Formula & Symmetry & System & Functional & Remark & Theoretical smallest valence-to-conduction band gap at the same k-point [eV] & measured \\
\hline
Sn2GeSiO8 & Pmmm & +1.5% shear strain between [010] and [100] & PBEsol & - & 1.119 & - \\
Mg1 O6 Sn5 & Cm & at 9 gigapascals & r2SCAN+D3(BJ) & - & 0.695 & - \\
Ba1 O6 Sb2 & P$\bar{3}$1m & - & GW (G0W0 from PBE) & - & 4.892 & - \\
Mo1 Sn2 & P6$_2$22 & - & PBE0@PBE & doubtful: the step to a band edge, which was taken from another method's bands, may not hold here & 1.379 & - \\
Ga2AlAs3 & Imm2 & +3% uniaxial strain along [010] & GW (G0W0 from PBE) & - & 1.467 & - \\
Ag1 Rb1 S1 & P4/nmm & - & PBEsol+D3(BJ) & - & 0.755 & - \\
ordered Sn$_{0.25}$Ge$_{0.25}$Si$_{0.5}$O$_2$ & P3m1 & - & PBE0 & - & 5.291 & - \\
Ge1 O8 Pb1 Si2 & P3m1 & - & PBE0 & - & 3.351 & - \\
alpha-B & - & uniaxial ε_[1$\bar{1}$00] = +1.5%, ε$_⊥$ = 0 & HSE06@PBE & - & 2.628 & B (amorphous): smallest direct gap 1.38 eV (film, from spectral dependence of imaginary permittivity, optical constants) \\
corundum-type Cr$_2$O$_3$ & - & +0.75% [11$\bar{2}$0] uniaxial strain & PBEsol & - & 1.451 & Cr2O3 (corundum, R-3c): smallest direct gap 3.2 eV (film, 300 K, UV-Vis-IR absorption) \\
Mo1 O9 W2 & P$\bar{3}$m1 & ε$_{biax}$ = +2.4% in the (0001) plane & PBE & - & 0.503 & - \\
In2AlAs3 & Cc & on the lattice of In2AlP3 & PBEsol & - & 0.973 & - \\